Simulation summary

orthorhombic MnNaO₂ (Cmc2₁), double counting: following, kelvin: 600 | PBEsol+DMFT at 600 K, paramagnetic | paramagnetic DMFT band gap: 2.4 eV | DMFT long-time local moment along one axis in the paramagnetic state, maximum over sites: 3.9 μB | maximum root-mean-square z component of the instantaneous local moment in DMFT: 3.98 μB
orthorhombic Ni₃Mn₂MgSi₃ (Pnma), double counting: fixed, kelvin: 600 | PBEsol+DMFT at 600 K with a fixed double counting, paramagnetic | paramagnetic DMFT band gap: 0.0 eV | DMFT long-time local moment along one axis in the paramagnetic state, maximum over sites: 2.8 μB | maximum root-mean-square z component of the instantaneous local moment in DMFT: 3.14 μB
monoclinic AlMn₃ (P2₁), double counting: fixed, kelvin: 600 | PBEsol+DMFT at 600 K with a fixed double counting, paramagnetic | paramagnetic DMFT band gap: 0.0 eV | DMFT long-time local moment along one axis in the paramagnetic state, maximum over sites: 3.2 μB | maximum root-mean-square z component of the instantaneous local moment in DMFT: 3.44 μB
tetragonal BiMnK (P4/nmm), double counting: following, kelvin: 600 | PBEsol+DMFT at 600 K, paramagnetic | paramagnetic DMFT band gap: 0.0 eV | DMFT long-time local moment along one axis in the paramagnetic state, maximum over sites: 4.8 μB | maximum root-mean-square z component of the instantaneous local moment in DMFT: 4.78 μB
trigonal CrTi₂C₃ (P-3m1), double counting: fixed, kelvin: 600 | PBEsol+DMFT at 600 K with a fixed double counting, paramagnetic | paramagnetic DMFT band gap: 0.0 eV | mass enhancement m*/m from DFT+DMFT: 1.6 | DMFT electronic specific heat coefficient per formula unit: 8.8 mJ/(mol K²) | DMFT long-time local moment along one axis in the paramagnetic state, maximum over sites: 0.6 μB | maximum root-mean-square z component of the instantaneous local moment in DMFT: 2.02 μB
triclinic WFeHg₂O₆ (P-1), double counting: following, kelvin: 600 | PBEsol+DMFT at 600 K, paramagnetic | paramagnetic DMFT band gap: 0.9 eV | DMFT long-time local moment along one axis in the paramagnetic state, maximum over sites: 3.8 μB | maximum root-mean-square z component of the instantaneous local moment in DMFT: 3.87 μB
tetragonal CuSr₂O₂F₂ (I4/mmm), double counting: following, kelvin: 600 | PBEsol+DMFT at 600 K, paramagnetic | paramagnetic DMFT band gap: 0.0 eV | mass enhancement m*/m from DFT+DMFT: 1.8 | DMFT electronic specific heat coefficient per formula unit: 3.4 mJ/(mol K²) | DMFT long-time local moment along one axis in the paramagnetic state, maximum over sites: 0.2 μB | maximum root-mean-square z component of the instantaneous local moment in DMFT: 0.77 μB
KMnO2 (Pmmn), double counting: following, kelvin: 600 | PBEsol+DMFT at 600 K, paramagnetic | paramagnetic DMFT band gap: 2.4 eV | DMFT long-time local moment along one axis in the paramagnetic state, maximum over sites: 3.9 μB | maximum root-mean-square z component of the instantaneous local moment in DMFT: 4.00 μB
lacunar spinel V₄GaS₈ (F-43m), double counting: fixed, kelvin: 600 | PBEsol+DMFT at 600 K with a fixed double counting, paramagnetic | paramagnetic DMFT band gap: 0.0 eV | mass enhancement m*/m from DFT+DMFT: 2.1 | DMFT electronic specific heat coefficient per formula unit: 49.5 mJ/(mol K²) | DMFT long-time local moment along one axis in the paramagnetic state, maximum over sites: 0.8 μB | maximum root-mean-square z component of the instantaneous local moment in DMFT: 1.97 μB; vs lab value: V4GaS8 (cubic lacunar spinel, F-43m): band gap 0.26 eV (single crystal, 300 K, infrared reflectivity)
orthorhombic WNiRbCl₆ (Pmma), double counting: following, kelvin: 600 | PBEsol+DMFT at 600 K, paramagnetic | paramagnetic DMFT band gap: 0.0 eV | mass enhancement m*/m from DFT+DMFT: 1.0 | DMFT electronic specific heat coefficient per formula unit: 3.5 mJ/(mol K²) | DMFT long-time local moment along one axis in the paramagnetic state, maximum over sites: 1.9 μB | maximum root-mean-square z component of the instantaneous local moment in DMFT: 1.91 μB
orthorhombic CoSrN (Cmcm), double counting: following, kelvin: 600 | PBEsol+DMFT at 600 K, paramagnetic | paramagnetic DMFT band gap: 0.0 eV | DMFT long-time local moment along one axis in the paramagnetic state, maximum over sites: 1.3 μB | maximum root-mean-square z component of the instantaneous local moment in DMFT: 1.78 μB
RbMn2AsS (I4mm), double counting: following, kelvin: 600 | PBEsol+DMFT at 600 K, paramagnetic | paramagnetic DMFT band gap: 1.5 eV | DMFT long-time local moment along one axis in the paramagnetic state, maximum over sites: 4.6 μB | maximum root-mean-square z component of the instantaneous local moment in DMFT: 4.64 μB